* Zn17W18TcN36 (#8): r²SCAN V/N 9.9 Å3/atom
* Al2MoO6 (P42/mnm): r2SCANh V/N 9.5 Å3/atom
* La4Cu3Sb8 (#121): r2SCAN+rVV10 V/N 26.1 Å3/atom
* wurtzite ZnSe: r2SCAN+rVV10 V/N 22.4 Å3/atom [expt.: volume 22.39 Å³/atom (diffraction)]
* Sc5Si2Sb2 (Cmce): r²SCAN V/N 21.5 Å3/atom
* Zn12CrW11O48 (#5), NM calculation: r2SCANh V/N 10.8 Å3/atom
* K2NiF4-type Sr2HfO4, NM calculation: r2SCAN+rVV10 V/N 15.1 Å3/atom
* Ta3W4 (#139): r²SCAN V/N 16.7 Å3/atom
* Nb48GaSi15 (#1): r²SCAN V/N 17.1 Å3/atom
* Bi4GeTe7 (#164): HSE06+D3 V/N 31.2 Å3/atom
* Bi4Ge3O12 (I-43d): r2SCANh V/N 15.4 Å3/atom [expt.: volume 15.22 Å³/atom (diffraction)]
* Li3BaGe2 (#12): r²SCAN V/N 21.2 Å3/atom
* Au3Al(NO2)4(NO3)16 (#2): HSE06+D3 V/N 13.0 Å3/atom
* AsN (#198): r2SCAN+rVV10 V/N 13.6 Å3/atom
* RbLuW2O8 (#164): r²SCAN V/N 19.6 Å3/atom
* InGa7N8 (#8): r²SCAN V/N 11.9 Å3/atom
* TiNiSi-type LaPdSn: r2SCAN+rVV10 V/N 24.2 Å3/atom
* Ag2BeSiS4 (#121): r²SCAN V/N 19.1 Å3/atom
* RhPd5 (#164): r2SCAN+rVV10 V/N 14.6 Å3/atom
* LiBa2Cu (#194): r2SCAN+rVV10 V/N 38.8 Å3/atom
* BiTeSe (#12): r²SCAN V/N 34.4 Å3/atom
* LiGe2N3 (Cmc21): r2SCAN+rVV10 V/N 11.0 Å3/atom
* ZrTaCu (#129): r²SCAN V/N 17.5 Å3/atom
* Y3RuGa3 (#63): r²SCAN V/N 21.2 Å3/atom
* CdGa2GeO6 (#146): r²SCAN V/N 10.4 Å3/atom
* Cd2SnSiP4 (#82): HSE06 V/N 23.3 Å3/atom
* Nb3Al2C (#213): r²SCAN V/N 14.9 Å3/atom
* BiZrO4 (#2): r²SCAN V/N 13.3 Å3/atom
* PrVO4 (I41/amd): r²SCAN V/N 14.8 Å3/atom
* Zr3In2N (P4132): r²SCAN V/N 18.3 Å3/atom
* PdInSb (#131): r2SCAN+rVV10 V/N 22.4 Å3/atom
* GaVF6 (#148): r2SCAN+rVV10 V/N 11.5 Å3/atom